DFT results

* C7H5N (Pc): B1WC calculated smallest direct gap 4.740 eV
* Hf3NbN (Pm-3m): r2SCAN meta-GGA mean atomic volume 17.5 Å3/atom
* c-ZrO2: SevenNet-0 (machine-learned potential) mean atomic volume 11.4 Å3/atom; vs experimental value: volume 11.34 Å³/atom (diffraction)
* Mg3MoN3 (Cmcm), +1.6% biaxial strain in the (001) plane, other dimensions held: r2SCAN meta-GGA calculated VBM–CBM gap 0.00 eV
* VPdPt (Fddd): PET-OMat-S (machine-learned potential) E_f -0.44 eV/atom
* Mg3Cu2Hg2P4 (P-3m1): PET-OMat-S (machine-learned potential) single-crystal elastic constant C44 9.75 GPa, polycrystalline Poisson's ratio ν (Hill average) 0.406, vL (polycrystal) 3.878 km/s, vt (polycrystal) 1.545 km/s, θD from the mean sound velocity 198.7 K
* Cd2Ga2O5 (R3m): HSE06 hybrid DFT density 6.485 g/cm³, average nearest-neighbor distance 2.038 Å, lattice parameter along the a axis 3.291 Å, unit-cell parameter c 36.39 Å, Ga-site bond distance averaged over the first neighbor shell 2.028 Å
* Fe3CoNi8 (Cmmm), +1.5% biaxial strain in the (001) plane, other dimensions held: DFT (PBEsol) net magnetic moment μ 1.26 μB/atom
* Y3LuTe2SeS (Pm): HISS calculated VBM–CBM gap 0.00 eV
* Fe5BiSe4 (Immm): PET-OMat-S (machine-learned potential) (remark: not the ground state; without LO-TO splitting) ω_max(Γ) 237 cm⁻¹
* Hf2CoCu3Al2 (P3m1): GAM calculated VBM–CBM gap 0.00 eV
* TaPt2Al5 (I4/mmm): LDA (VWN) N(E) within ~0.2 eV of EF 0.310 states/eV per atom